DFT results

Crystal, Space group, Case, Functional, Remark, Result, experimental value
"Si(100)-(2×1), with one NH2 and one H on each dimer, and every NH2 on the same side of the row", -, "reaction BuSH → SBu* + H* (by S-H scission, opening one of the surface's Si-Si bonds; BuSH = butanethiol), 1.18 nm² cell", HSE06-D3(BJ)//r2SCAN+rVV10, not checked against measurements, "final-state energy with products adsorbed, relative to reactants at infinite separation -0.93 eV", -
Lu5Au2Te2, Cmce, a > c > b, DFT-r2SCAN, "without dispersion, so weakly bound layers or chains may lie too far apart", lattice parameter a 15.095 Å; lattice constant b 7.797 Å; unit-cell edge length c 7.808 Å, "a = 15.056, b = 7.749, c = 7.755 Å (293 K, diffraction, on the paper's own axes)"
Co(C2H4)Cl adsorbed on Al/Co-terminated CoAl(110), -, -, r2SCAN+rVV10//rev-vdW-DF2, the same calculation in rev-vdW-DF2 missed its lab check; the slab's lower magnetic state isn't used, "E_form using solid Co and CH4, HCl and H2 gases as references 0.85 eV", -
a-Ga2O3:F_i, -, "fluoride site at q = -1, F–Ga bond lengths 1.92 and 2.12 Å, Fermi level at the CBM, referenced to ½F2", DD-PBE0, a learned potential made the glass; not checked against measurements; one site in one model, energy of formation for charge state -1 -4.32 eV, -
wurtzite beryllia, -, "interstitial H (H_i), charge +1, atom: Be with 4 O at 1.59 to 1.72 Å and 3 Be at 2.16 Å, 1.8 Å from the defect", r2SCAN ΔSCF, "such values missed their lab check, which had only other elements", Be 1s core-level binding energy shift from the defect-free crystal 1.13 eV; Be 1s initial-state CLS vs. defect-free bulk 1.17 eV; final-state relaxation contribution to the Be 1s BE shift from the perfect-lattice value -0.04 eV, -
"process Mo(OAc)3(g) + e⁻ → Mo(OAc)2(g) + OAc⁺(g, rearranged) + 2e⁻", -, -, r2SCAN-D4//ωB97X-D3(BJ), not checked against measurements, thermochemical reaction threshold ΔE(0 K) 11.99 eV, -
(0001)-oriented wurtzite Al0.67Sc0.33N between short-circuited titanium-terminated TiN(111) electrodes, -, "8 cation planes thick, ordered alloy with zigzag chains of the rarer cation, rock-salt TiN strained to fit the film, abrupt single-domain model, with 1/3 N removed for each outermost cation at its top interface, polarized toward the top interface", r2SCAN+rVV10, not checked against measurements; the electrode is strained by up to 5.6%, "zero-field out-of-plane polarisation of the structure at the film centre, referenced to the layered hexagonal structure 106.5 μC/cm2; mid-film electric displacement 106.5 μC/cm2; out-of-plane strain at the film center relative to bulk with the same in-plane lattice parameters 0.2 %", -
"model native oxide of W: a-WO3, 4.1 OH nm⁻²", -, "reaction O-H* + Hf(NO3)4 → O-Hf(NO3)3* + HNO3, surface cell area 1.46 nm², p = 10 Pa", transition-state theory on rev-vdW-DF2//r2SCAN+rVV10, this method missed its lab check on sticking probabilities; a higher saddle may lie on the way; an upper limit; no saddle was found; one patch of a glass that a learned potential made; the path is probably at a poor site, "log10 of the site-normalised net rate (s⁻¹) at 150 °C, parallel reactions not considered 4.1; log10 of the site-normalised net rate (s⁻¹) at 250 °C, parallel reactions not considered 4.0; log10 of the site-normalised net rate (s⁻¹) at 350 °C, parallel reactions not considered 3.7; log10 of the site-normalised net rate (s⁻¹) at 450 °C, parallel reactions not considered 3.1", -
near-interface oxygen vacancy in a-Al2O3/a-In3GaZn2O8, -, "1.4 Å into the amorphous Al2O3 from interface 2, total charge +1, reaction: H in the O vacancy → the vacancy + H on a nearby anion", HISS, one path at one site in one model; not checked against measurements, forward barrier height 2.22 eV, -
amorphous InGaZnO4 (cooled at 3 K/ps), -, "Zn atom (bonded to 4 O; 3.21 Å from the defect) at interstitial H (charge -1; as H on metal; nearest metals Zn at 1.7 Å, In at 2.0 Å, Ga at 2.4 Å, Zn at 3.0 Å and Ga at 3.1 Å)", DFT-r2SCAN, "not checked against measurements; a learned potential made the glass; usually not the lowest form at this charge; without the cell's charged background, about 0.2 eV higher per unit of positive charge; with the core hole its sign may differ", initial-state contribution to the Zn 1s binding energy shift from the average over Zn atoms in the defect-free film -0.30 eV; defect-induced initial-state shift in the Zn 1s binding energy of the same atom -0.23 eV, -
C2 adsorbed on Si-terminated MnP-type RhSi(011) (axes b < a < c), -, -, r2SCAN+rVV10//rev-vdW-DF2, the same calculation in rev-vdW-DF2 missed its lab check, ΔE_form (ref. CH4(g) and H2(g)) 4.77 eV, -
amorphous Al2O3 surface with 7.2 OH groups per nm² after bis(tert-butylimido)bis(dimethylamido)molybdenum reacts with O-H* to form O-Mo(NtBu)2(NMe2)* and release dimethylamine, -, "reaction Mo(NtBu)2(NMe2)* + H2 → MoH(NtBu)2* + HNMe2, surface cell area 2.22 nm², p = 10 Pa", transition-state theory on optB88-vdW//r2SCAN+rVV10, not checked against measurements; one patch of a glass that a learned potential made; the precursor's own reaction is doubtful; the slab has a lower form, "activation energy for reaction out of the adsorbed state from the Arrhenius equation at 250 °C 1.33 eV; log10 of the forward rate constant from the adsorbed state (s⁻¹) at 250 °C -2.3; log10 of the backward rate constant (s⁻¹) at 250 °C 4.2; E_a for desorption of the gaseous product (Arrhenius, 250 °C) 1.13 eV; log10(k_des/s⁻¹) of the gaseous product at 250 °C 7.4; log10 of the reactive uptake coefficient at 250 °C -15.3", -
amorphous In-Zn mixed oxide with a molar In-to-Zn ratio of 1:3, -, "O atom (bonded to 4 Zn; 3.87 Å from the defect) at interstitial H (charge +1; as a hydroxyl; nearest metals Zn at 2.5 Å, Zn at 2.5 Å, Zn at 2.5 Å, Zn at 2.6 Å and Zn at 2.7 Å)", HSE06 on r2SCAN geometries, such values missed their lab check; a learned potential made the glass, NQCC C_Q for ¹⁷O 4.20 MHz, -
clean Mo(110), -, "reaction C6H13* → C6H12 + H* at a full inhibitor layer of hexanethiol (bound by HexSH → C6H13* + S* + ½ H2; 2.6 per nm²), in-plane cell area 1.54 nm²", transition-state theory on r2SCAN+rVV10, this method missed its lab check on layers' densities and losses, log10(k_des/s⁻¹) of the gaseous product at 250 °C 6.7, -
O vacancy near the interface of HfO2 on SiO2 on Si(001), -, "2.6 Å into the amorphous SiO2 from interface 1, the upper (001) face of Si against SiO2, total charge 0, reaction: among the atoms of Si-Si + HF, a step that breaks F-H and forms Hf-O, O-Hf, Si-H and Si-F", DFT-r2SCAN, one path at one site in one model; a more direct path may be much lower; the reactants have a lower arrangement; not checked against measurements, forward barrier height 0.71 eV, -
hydroxylated monoclinic ZrO2 (-111) surface with a bridging OH density of 4.5 nm⁻², -, "reaction O-H* + Hf(NO3)4 → O-Hf(NO3)3* + HNO3, surface cell area 1.33 nm², p = 10 Pa", transition-state theory on ωB97M-V//r2SCAN+rVV10, not checked against measurements, "E_a for desorption of the gaseous product (Arrhenius, 250 °C) 1.00 eV; log10(k_des/s⁻¹) of the gaseous product at 250 °C 8.7", -